Simulation summary

[HSE] barium zirconium titanium oxide (Ba₂ZrTiO₆) [Pmm2, #25], initial symmetry Pmm2: theoretical bandgap energy = 3.9 eV [observed: Ba2ZrTiO6 (alloy, Pm-3m): band gap = 3.3 eV (diffuse reflectance)]
[GGA-PBE] InAuSb2 [R3m]: crystallographic density Dx = 6.965 g/cm^3, ⟨dNN⟩ = 2.748 Å, unit-cell parameter a = 4.543 Å, unit-cell edge length c = 22.22 Å, Au-site bond length averaged over the 4 nearest neighbours = 2.720 Å
[HSEsol] vanadium niobium sulfide (VNbS₄) [P6̄m2, #187] (remark: doubtful): total magnetic moment per atom = 0.3 μB per atom
[LDA] ZrSnSe₃Te, free-standing 2D crystal: electronic DOS in a window of about ±0.2 eV centered on the Fermi energy = 0.174 states/eV per atom
[PW91] Mo2ReS3Se3, sheet, -1% biaxial strain in its plane: electronic DOS in a window of about ±0.2 eV centered on the Fermi energy = 0.467 states/eV per atom
[PET-OMat-S (machine-learned potential)] VIr2NiSi4 [P4/mmm]: volume = 13 Å3/atom
[GGA-PBE] C54 TiSi2 [Fddd], +3% biaxial strain in the (010) plane: volume = 15 Å3/atom [observed: unstrained TiSi2 (Fddd): volume = 14.14 Å³/atom (diffraction)]
[MS2] WIr3 [Pm-3m]: volume = 14 Å3/atom [observed: WIr3 (P63/mmc): volume = 14.35 Å³/atom (diffraction)]
[GGA-PBEsol] tellurium [Pm3̄m, #221], at 4 GPa: volume = 29 Å3/atom [observed: Te (P3121) at ambient pressure: volume = 34.00 Å³/atom (diffraction)]
[HSE06@PBE] Ga3AlN4 [P-43m], +1% biaxial strain in the (110) plane: theoretical Eg^dir = 3.650 eV [observed: Ga3AlN4 (alloy, P63mc): band gap = 3.95 eV (film, 106 nm, 300 K, spectroscopic ellipsometry)]
[HSE06@PBE] trimagnesium diphosphide [Pn3̄m, #224]: theoretical bandgap energy = 1.8 eV [observed: Mg3P2 (Ia-3): band gap = 1.6 eV (approximate value)]
[PET-MAD-S 1.6 (machine-learned potential)] copper monoxide [P4₂/mmc, #131]: frequency of the lowest Γ-point optical mode (negative values denote imaginary frequencies) = 170.8 cm⁻¹
[PET-MAD-S 1.6 (machine-learned potential)] zirconium titanium vanadium carbide (ZrTi₂VC₄) [Pmmm, #47], (001) in-plane biaxial strain of -2.4%: strain-induced change in total energy = 21.31 meV atom⁻¹, mean in-plane stress (negative in compression) = -13.89 GPa
[GGA-PBE] NaIn [Pmmn]: electronic DOS in a window of about ±0.2 eV centered on the Fermi energy = 0.369 states/eV per atom
[TPSS] rhombohedral lanthanum aluminium oxide, (112̄0) in-plane biaxial strain of +3%: direction-averaged hole mass mh (harmonic mean) = 1.330 m0
[LDA] GaBNP [P-6m2], at 1 GPa: theoretical bandgap energy = 0.7 eV